First-principles data

According to GFN1-xTB (tight binding), trigonal InGa$_2$N$_3$ (P3m1) (-1% isotropic strain within the (0001) plane) has an E$_{strained}$ − E$_{unstrained}$ of 1.617 meV atom⁻¹ and an average of the two in-plane principal stresses (tension taken as positive) of -1.847 GPa.

At the PET-OMat-S (machine-learned potential) level, Sn3Ge3Si2 (P3m1) (remark: without LO-TO splitting) shows a maximum zone-center phonon frequency (no LO-TO splitting) of 358 cm^-1.

According to DFT-PBEsol, trigonal GaAlP$_2$ (P3m1) (-3% [11$\bar{2}$0] uniaxial strain, lateral dimensions fixed) has an E$_{strained}$ − E$_{unstrained}$ of 9.297 meV atom⁻¹ and a uniaxial stress σ (positive in tension) of -5.003 GPa.

According to DFT-PBEsol, monoclinic La$_5$N$_4$Sb (C2/m) has an electronic DOS in a window of about ±0.2 eV centered on the Fermi energy of 0.190 states/eV per atom.

At the r2SCAN+D3(BJ) level, trigonal HfZrSe$_2$Te$_2$ (P$\bar{3}$m1) (+1.5% isotropic strain within the (0001) plane) shows a strain component in the direction normal to (0001) of -0.769 %.

According to DFT-PBEsol, orthorhombic NiAg$_2$Al$_5$ (Pmm2) (+1.2% isotropic strain within the (001) plane) has an atomic volume of 15.4 Å^3/atom.

According to RPBE, thenardite (Na2SO4) (Fddd) (+3% biaxial strain in the (001) plane) has a CBM effective mass of 0.54 m0.

According to DFT-PBEsol, trigonal Hg$_6$SeS$_2$Te$_3$ (P31m) has a cell parameter a of 7.630 Å, a cell parameter along the c axis of 7.237 Å, a mass density of 7.871 g/cm³, an average distance from each atom to its closest neighbor of 2.631 Å, a d$_{min}$(Te–first shell) of 2.767 Å and a largest Te–ligand distance in the first coordination shell of 2.817 Å.

According to DFT-r2SCAN, monoclinic TiTaWSi$_6$ (P2) has an electronic DOS in a window of about ±0.2 eV centered on the Fermi energy of 0.314 states/eV per atom.

At the DFT (LDA) level, AlB3N4 (P-4m2) (+3% biaxial strain in the (110) plane) shows a hole effective mass (harmonic mean over directions) of 0.754 m0, an E$_{strained}$ − E$_{unstrained}$ of 23.76 meV atom⁻¹ and an average of the two in-plane principal stresses (tension taken as positive) of 18.29 GPa.

According to DFT-PBEsol, tetragonal silver copper sulfide (AgCuS) (P4/nmm) (P = 8 GPa) has an atomic volume of 14.4 Å^3/atom. As measured, AgCuS (Pmc21) at ambient pressure has a volume of 17.58 Å³/atom (13 K, diffraction).

According to DFT-PBEsol, orthorhombic Sc$_2$In$_3$AlN$_6$ (Pmm2) (P = 8 GPa) has a hole effective mass (harmonic mean over directions) of 0.476 m0.

At the DFT-PBEsol level, orthorhombic TiTa (Cmmm) shows an electronic DOS in a window of about ±0.2 eV centered on the Fermi energy of 1.716 states/eV per atom and an avg. Fermi velocity v$_F$ of 3.675 10⁵ m/s.

At the DFT-r2SCAN level, hexagonal sodium bismuthide (P6$_3$/mmc) (remark: doubtful) shows a cell parameter along the c axis of 9.624 Å. As measured, it has a = 5.448, c = 9.655 Å (Na3As type).

At the DFT-HSE06 level, monoclinic MgHg$_3$Ge$_2$Se$_8$ (C2) (-0.8% isotropic strain within the (001) plane) shows a computed band-gap energy of 1.35 eV.

According to DFT-r2SCAN, wurtzite indium(III) arsenide (P6$_3$mc) (remark: without LO-TO splitting) has a maximum zone-center phonon frequency (no LO-TO splitting) of 212 cm^-1. In the lab, InAs (P63mc) shows a highest zone-centre phonon of 217.2 cm⁻¹ (nanostructure, 78 K, Raman scattering).